MnPtO4 (space group I41md) was studied in r2SCAN, where its cell volume per atom equals 10 Å^3/atom.
C28H2O10N28S4 (space group P-1) was studied in HSE06+D3, where its cell volume per atom equals 13 Å^3/atom.
Within r²SCAN+U, CuNi4O5 (space group I4/m) is found to have a cell volume per atom of 9 Å^3/atom.
Zr2IrPd5 (space group P4/mmm) was studied in r2SCAN, where its cell volume per atom equals 16 Å^3/atom.
The (10-12) surface of hexagonal MnSb was studied in r2SCAN, where its WF equals 4.4 eV.
VMoF8 (space group C2/m) was studied in HSE06+D3, where its magnetic moment equals 0.0 Bohr magnetons per atom.
Within r2SCAN, ThTi6N2 (space group P21212) is found to have a formation energy of -0.9 eV atom⁻¹.
BNO4 (space group Cc) was studied in HSE06, where its computed band gap equals 3.7 eV.
Within HSE06, Ti2TcO6 (space group P-31m) is found to have a computed band gap of 2.6 eV.
Within r2SCAN, Mn3Fe (space group Immm) is found to have a bulk elastic modulus of 91 GPa.
Cr4ZnGaC2 (space group P63/mmc) was studied in r2SCAN, where its bulk elastic modulus equals 135 GPa.
As measured, GeS2 (P21/c) has a formation enthalpy of -125 kJ/mol (at 298 K, by fluorine bomb calorimetry). Within r²SCAN+rVV10, GeS2 (space group Cmce) (without spin polarization) is found to have a formation energy of -0.4 eV atom⁻¹.
Within r²SCAN+rVV10, TiGe2N4 (space group R-3) is found to have a mass per unit volume of 4.60 g/cc, a formation energy with respect to competing phases of 104 meV/atom and a cohesive energy of 5.24 eV atom⁻¹.
Within r2SCAN, YTiN (space group P4/nmm) is found to have a formation energy of -1.3 eV atom⁻¹.
Within r2SCAN, TaMn6Pd (space group Amm2) is found to have a maximum on-site magnetic moment of 3.88 μ_B, a μ0M of 0.52 T, a Fermi-level spin polarization magnitude of 10 % and a FM stabilisation energy against the most favourable competing order of -61 meV per magnetic atom.
Mg5VO6 (space group P4/mmm) was studied in r²SCAN+U, where its mass per unit volume equals 3.93 g/cc and its formation energy with respect to competing phases equals 8 meV/atom.
Within G0W0 from HSE06 with spin-orbit coupling, SrHg2As2 (space group P-3m1) (start: HSE06) is found to have a classification margin from one-shot GW of 0.18 eV.
SrBC2 (space group Pnma) was studied in diffusion Monte Carlo on cohesion (with LDA's fixed nodes), where its E_coh (DMC) equals 5.98 eV atom⁻¹.
Al2RuVO6 (space group P1) was studied in r²SCAN+U (remark: the magnetic order is undecided), where its magnetic moment equals 0.0 Bohr magnetons per atom.
Within r2SCAN, the (112) surface of Y6Mn3Ni7Ga2 (space group C2/m) is found to have a surface energy σ of 1.4 J/m2.
LaHfFe2 (space group Pmm2) was studied in r2SCAN (remark: the magnetic order is undecided), where its maximum on-site magnetic moment equals 2.72 μ_B, its μ0M equals 0.55 T, its Fermi-level spin polarization magnitude equals 5 % and its FM stabilisation energy against the most favourable competing order equals 2 meV per magnetic atom.
Within r²SCAN+rVV10, Th2SbTe (space group Fm-3m) is found to have a shear modulus of 54 GPa and a Young modulus of 134 GPa.
In experiments on Ir2S3 (Pbcn), the formation enthalpy is -234 kJ/mol. Ir2S3 (space group R-3c) was studied in r²SCAN+rVV10, where its formation energy equals -0.5 eV atom⁻¹.
Within r²SCAN+rVV10, Ru(SCN)2 (space group C2/m) is found to have a magnetic moment of 0.0 Bohr magnetons per atom.